Computed values

Calculations on a 2D sheet of MoWS$_{2}$Te$_{2}$ with LDA (remark: doubtful: it includes the strain energy of another functional's geometry) yield a formation energy of -0.50 eV/atom.
With PBEsol, we obtain for ordered In$_{0.4}$Ga$_{0.6}$As [No. 160] (at the lattice parameters of In$_{2}$Ga$_{3}$P$_{5}$) a mean distance to the nearest neighbour of 2.407 Å and a mean distance from the As site to its 4 nearest neighbours of 2.435 Å.
With PET-OMAD-S+D3(BJ) (machine-learned potential), we obtain for K3P [P63/mmc] a shear modulus (Hill average) of 9.30 GPa, a Young's modulus (Hill average) of 23.66 GPa, an elastic constant C11 of 33.15 GPa, an elastic constant C12 of 14.00 GPa, an elastic constant C13 of 5.21 GPa and an elastic constant C33 of 40.21 GPa.
Experimentally, unstrained GaN (P63mc) has a band gap of 3.45 eV (298 K, direct). With GW (G₀W₀@PBE), we obtain for wurtzite gallium nitride [No. 186] (-1.5% equibiaxial strain in (0001)) a computed band gap of 3.23 eV.
With LDA, we obtain for ordered W$_{0.5}$Mo$_{0.5}$Si$_{2}$ [No. 12] a density of states within about 0.2 eV of the Fermi level of 0.085 states/eV per atom.
With LDA, we obtain for ScInN2 [R-3m] a mean electronic relative permittivity of 9.419.
Calculations on TiVMoN$_{3}$ [No. 156] with LDA yield a computed band gap of 0.00 eV.
In experiments on TaTe4 (P4cc), the volume is 28.89 Å³/atom (diffraction). Calculations on tantalum tetratelluride [No. 124] with LDA yield a volume of 27.8 Å³/atom.